Computed values

TaWO4 in I41md / PET-OMat-S (machine-learned potential) (remark: doubtful: it relaxed to a cell whose proportions differ from the given one's by over 8%) / Hill-averaged shear modulus G_H 76.20 GPa / E_Hill 202.9 GPa / elastic constant C11 424.6 GPa / elastic constant C12 20.69 GPa / elastic constant C13 146.9 GPa / elastic constant C33 329.5 GPa
zinc-blende germanium carbide in F-43m, +2.4% uniaxial strain along [111] / GFN1-xTB (tight binding) / energy relative to the unstrained structure 6.727 meV per atom / applied uniaxial stress (σ > 0 for tension) 7.148 GPa
TiWO5 in I4mm, at 6 GPa / PET-OMAD-S (machine-learned potential) / V/N 16.6 Å3/atom
rhombohedral silver cobaltite (AgCoO2) in R-3m / PBEsol / mass density 7.966 g/cc / avg. NN distance r_NN 2.074 angstrom / a-axis length 2.801 angstrom [experimental value: a = 2.873, c = 18.336 Å (3-layer polytype, powder)]
GeBi2Se4, sheet / r2SCAN / a-axis length 4.072 angstrom / avg. NN distance r_NN 2.820 angstrom / thickness d from the bottommost to the topmost atom 10.75 angstrom
Ag3PO4 in C2/c, -1% biaxial strain in the (010) plane / PBE / d_max from P to its first coordination shell 1.568 angstrom / lattice strain perpendicular to the (010) planes 1.366 %
orthorhombic AlB5P6 in Amm2 / LDA (remark: doubtful: it includes the strain energy of another functional's geometry) / enthalpy of formation 0.15 eV atom⁻¹
Bi6TeSe5 in P3m1, -1% biaxial strain in the (0001) plane / PBE+D3(BJ) / V/N 29.6 Å3/atom
orthorhombic MgCoO2 in Ama2 / MACE-MPA-0 (machine-learned potential) / bulk elastic modulus 107 GPa
lepidocrocite (HFeO2) in Cmcm, at 10 GPa / LAK (remark: not the ground state) / magnetic moment 1.25 μ_B/atom
BiNbO4 in Cmmm / PBEsol / m_e* 0.52 m_0
Zn2In2O5, sheet / HSE06@PBE / electron affinity χ 6.49 eV